Compound & Symmetry & Case & Functional & Result & experiment \\
\hline
TiNbN2 & P4/mmm & +1.6% biaxial strain in the (110) plane & r2SCAN & cell length a 3.085 angstrom; c lattice constant 4.393 angstrom; crystallographic density D$_{x}$ 6.707 g/cm^3; mean nearest-neighbour (NN) spacing 2.157 angstrom; smallest first-neighbour distance of titanium 2.157 angstrom; maximum first-shell bond length around titanium 2.205 angstrom & - \\
MoSi2-type CuHf$_{2}$ & - & - & PBEsol & cell length a 3.134 angstrom; c lattice constant 11.01 angstrom; crystallographic density D$_{x}$ 12.92 g/cm^3; mean nearest-neighbour (NN) spacing 2.803 angstrom; smallest first-neighbour distance of copper 2.803 angstrom; maximum first-shell bond length around copper 3.134 angstrom & a = 3.17, c = 11.133 Å (MoSi2 type) \\
cubic Si$_{2}$Sr & P4$_{1}$32 & - & r2SCAN & cell length a 6.539 angstrom; crystallographic density D$_{x}$ 3.416 g/cm^3; mean nearest-neighbour (NN) spacing 2.682 angstrom; smallest first-neighbour distance of strontium 3.266 angstrom; maximum first-shell bond length around strontium 3.355 angstrom & a = 6.534 Å (polycrystal, powder X-ray diffraction), density = 3.35 g/cm³ (cubic) \\
rhombohedral F$_{6}$LiPt & R-3 & uniaxially strained by +0.5% along [0001] & PBE & cell length a 5.166 angstrom; c lattice constant 13.75 angstrom; crystallographic density D$_{x}$ 4.955 g/cm^3; mean nearest-neighbour (NN) spacing 1.939 angstrom; smallest first-neighbour distance of lithium 2.048 angstrom; maximum first-shell bond length around lithium 2.048 angstrom & unstrained F6LiPt (R-3): a = 5.024, c = 13.623 Å \\
trigonal Cd$_{2}$Se$_{2}$SnTe & P3m1 & 6 GPa & PBE & cell length a 4.102 angstrom; c lattice constant 9.967 angstrom; crystallographic density D$_{x}$ 7.192 g/cm^3; mean nearest-neighbour (NN) spacing 2.854 angstrom; smallest first-neighbour distance of tin 2.917 angstrom; maximum first-shell bond length around tin 3.032 angstrom & - \\
monoclinic PtTe$_{4}$V & P2/m & +2.4% isotropic strain within the (001) plane & PBEsol & cell length a 5.838 angstrom; lattice parameter b 3.920 angstrom; c lattice constant 6.673 angstrom; crystallographic density D$_{x}$ 8.226 g/cm^3; mean nearest-neighbour (NN) spacing 2.691 angstrom; smallest first-neighbour distance of vanadium 2.678 angstrom & - \\
CoI2 & C2/m & - & rVV10 & cell length a 14.20 angstrom; lattice parameter b 3.920 angstrom; c lattice constant 6.916 angstrom; crystallographic density D$_{x}$ 6.094 g/cm^3; mean nearest-neighbour (NN) spacing 2.698 angstrom; conventional-cell β 117.7 ° & CoI2 (β): density = 5.45 g/cm³ (298 K) \\
rhombohedral C$_{2}$TaTi & R3m & +2% isotropic strain within the (0001) plane & PBE & cell length a 3.454 angstrom; c lattice constant 16.23 angstrom; crystallographic density D$_{x}$ 7.513 g/cm^3; mean nearest-neighbour (NN) spacing 2.067 angstrom; smallest first-neighbour distance of titanium 2.084 angstrom; maximum first-shell bond length around titanium 2.085 angstrom & - \\
trigonal AlGaNP & P3m1 & -3% isotropic strain within the (0001) plane & LDA & cell length a 3.351 angstrom; c lattice constant 11.55 angstrom; crystallographic density D$_{x}$ 4.188 g/cm^3; mean nearest-neighbour (NN) spacing 2.035 angstrom; smallest first-neighbour distance of gallium 1.956 angstrom; maximum first-shell bond length around gallium 2.294 angstrom & - \\
rhombohedral Li$_{2}$NbO$_{6}$Ta & R3 & -2% isotropic strain within the (0001) plane & PBEsol & cell length a 5.035 angstrom; c lattice constant 13.97 angstrom; crystallographic density D$_{x}$ 6.233 g/cm^3; mean nearest-neighbour (NN) spacing 1.916 angstrom; smallest first-neighbour distance of lithium 1.984 angstrom; maximum first-shell bond length around lithium 2.241 angstrom & - \\
monoclinic Ag$_{4}$CoO$_{8}$V$_{3}$ & C2/m & - & PBE+U & cell length a 12.88 angstrom; lattice parameter b 6.175 angstrom; c lattice constant 5.366 angstrom; conventional-cell β 105.0 ° & - \\
rhombohedral BiClCuSb & R3m & 1 GPa & PBE & cell length a 4.069 angstrom; c lattice constant 25.45 angstrom; crystallographic density D$_{x}$ 5.866 g/cm^3; mean nearest-neighbour (NN) spacing 2.581 angstrom; average distance from the Sb site to the atoms in its nearest-neighbour shell 2.557 angstrom & - \\
orthorhombic Ba$_{2}$GaS$_{5}$Y & Cmc2$_{1}$ & -1.5% isotropic strain within the (010) plane & PBEsol & cell length a 3.943 angstrom; lattice parameter b 18.26 angstrom; c lattice constant 12.57 angstrom; crystallographic density D$_{x}$ 4.356 g/cm^3; mean nearest-neighbour (NN) spacing 2.575 angstrom; smallest first-neighbour distance of sulfur 2.224 angstrom & - \\
tetragonal O$_{6}$PbSrZr$_{2}$ & P4/mmm & 12 GPa & PBE & cell length a 4.085 angstrom; c lattice constant 8.176 angstrom; crystallographic density D$_{x}$ 6.977 g/cm^3; mean nearest-neighbour (NN) spacing 2.207 angstrom; smallest first-neighbour distance of zirconium 2.036 angstrom; maximum first-shell bond length around zirconium 2.052 angstrom & - \\
hexagonal S$_{4}$TaW & P-6m2 & +2% isotropic strain within the (0001) plane & PBE+D3(BJ) & cell length a 3.292 angstrom; c lattice constant 11.98 angstrom; crystallographic density D$_{x}$ 7.281 g/cm^3; mean nearest-neighbour (NN) spacing 2.451 angstrom; smallest first-neighbour distance of tungsten 2.437 angstrom; maximum first-shell bond length around tungsten 2.437 angstrom & - \\
monoclinic Ge$_{3}$N$_{8}$Si$_{3}$ & C2 & +2% isotropic strain within the (010) plane & PBEsol & cell length a 9.557 angstrom; lattice parameter b 6.497 angstrom; c lattice constant 6.710 angstrom; crystallographic density D$_{x}$ 4.625 g/cm^3; mean nearest-neighbour (NN) spacing 1.774 angstrom; smallest first-neighbour distance of nitrogen 1.742 angstrom & - \\